Simulation summary

## monoclinic C₆H₆S₆ (P2₁/c)
rVV10 results
mean atomic volume: 13.3 Å³/atom
experimental value: volume = 14.51 Å³/atom (293 K, diffraction)

## FePd3Au (Cmcm)
HISS results
calculated band gap Eg: 0.00 eV

## rhombohedral NiIn₂AlO₆ (R3)
DFT-r2SCAN results
formation energy: -1.94 eV atom⁻¹

## monoclinic PbCuAsS₄ (C2)
BEEF-vdW results
electronic DOS in a window of about ±0.4 eV centered on the Fermi energy: 0.399 states/eV per atom

## 4H-germanium (P6₃/mmc)
PET-OMat-S (machine-learned potential) results
C44: 35.58 GPa
Hill-averaged Poisson ratio: 0.198
Vickers hardness predicted by an empirical model: 6.207 GPa
aggregate compressional wave velocity VP: 4.656 km s⁻¹
aggregate shear-wave velocity VS: 2.858 km s⁻¹
Debye temperature derived from elastic moduli: 325.7 K
experimental value: Ge (Fd-3m): Poisson's ratio = 0.207 (isotropic average of measured elastic constants), longitudinal speed of sound = 5.41 km/s, transverse speed of sound = 3.26 km/s; Ge (diamond, Fd-3m): Knoop hardness = 800 kgf/mm² (298 K), Debye temperature = 360 K (mean value)

## monoclinic WCo₄Rh₄ (Cm), biaxially strained by +2% in the (100) plane, cell otherwise fixed
DFT-PBEsol results
electronic DOS in a window of about ±0.2 eV centered on the Fermi energy: 1.342 states/eV per atom
near-EF spin polarization: -36.44 %
largest single-site spin moment (m_max): 1.518 Bohr magnetons
average in-plane stress (σxx + σyy)/2 (tensile > 0): 10.83 GPa

## alpha-KrF2 (I4/mmm), at 1.5 GPa
r2SCAN+D3(BJ) results
electron band mass: 0.99 m₀

## monoclinic antimony arsenide (SbAs) (C2/c)
DFT (LDA) results
remark: doubtful: it includes the strain energy of another functional's geometry
energy relative to the ordered Imm2 structure: 44.06 meV per atom